Computed values

hexagonal AlN in No. 194, initial space group P63/mmc; MACE-MPA-0 (machine-learned potential); mean atomic volume: 8.9 Å3/atom [observed: AlN (P63mc): volume 10.43 Å³/atom (diffraction)]
rhombohedral Zn$_3$CdSnSiO$_8$ in No. 160; MACE-MPA-0 (machine-learned potential); lowest ω$_{opt}$(Γ) (< 0 if imaginary): 51.58 cm⁻¹
tetragonal ordered Sn$_{0.2}$Si$_{0.8}$C in No. 119; PBEsol; electron effective mass: 0.29 m0
W2Mo3N5 in P-6m2, +1.6% uniaxial strain along [0001]; PBE; lattice constant a: 2.859 angstrom; cell parameter along the c axis: 14.63 angstrom; ρ$_{calc}$: 11.63 g cm⁻³; avg. NN distance r$_{NN}$: 2.185 angstrom; min. N–1NN distance: 2.164 angstrom; maximum first-shell N–neighbour separation r$_{max}$: 2.260 angstrom
Pb2SSe in C2/m; SevenNet-l3i5 (machine-learned potential); mean atomic volume: 28.6 Å3/atom
monoclinic SnGeSi$_4$ in No. 8, uniaxial strain ∥ [100]: +1.6%; r²SCAN; maximum first-shell Si–neighbour separation r$_{max}$: 2.621 angstrom; strain averaged over the two transverse directions: -0.286 %
monoclinic HfSi$_3$O$_8$ in No. 5, uniaxial strain ∥ [001]: +0.8%; PBE; maximum first-shell Hf–neighbour separation r$_{max}$: 1.943 angstrom; strain averaged over the two transverse directions: -0.053 %
trigonal SnSi$_2$CGe$_2$ in No. 156; r²SCAN (remark: doubtful: it includes the strain energy of another functional's geometry); formation enthalpy: 0.26 eV atom⁻¹
monoclinic AlGa$_2$BN$_4$ in No. 6; PBE; electron effective mass: 0.28 m0
cubic K$_2$O in No. 225; PW91; calculated band-gap energy: 2.22 eV
tetragonal CaPbAl$_4$S$_8$ in No. 89; PET-MAD-S 1.6 (machine-learned potential); shear modulus (VRH average): 24.94 GPa; Young's modulus (Voigt–Reuss–Hill average): 62.55 GPa; elastic constant C$_{11}$: 61.81 GPa; elastic constant C$_{12}$: 29.19 GPa; elastic constant C$_{13}$: 19.80 GPa; elastic constant C$_{33}$: 134.5 GPa
rhombohedral ThGa in No. 166; PBEsol; mean atomic volume: 26.5 Å3/atom [observed: ThGa (Pnma): volume 25.58 Å³/atom (diffraction)]
Pb2ZrGeN4 in Cm; PBEsol; min. Ge–1NN distance: 1.838 angstrom; maximum first-shell Ge–neighbour separation r$_{max}$: 1.883 angstrom
monoclinic Nb$_2$CN in No. 12, uniaxial strain ∥ [100]: +1.5%; r²SCAN; mean atomic volume: 11.2 Å3/atom
cubic Ba$_2$CaMoO$_6$ in No. 225; GW (G₀W₀@PBE); calculated band-gap energy: 3.55 eV
rhombohedral Mg$_2$AsCl in No. 160, biaxially strained by +3% in the (0001) plane; HSE06; calculated E$_g$^dir: 0.684 eV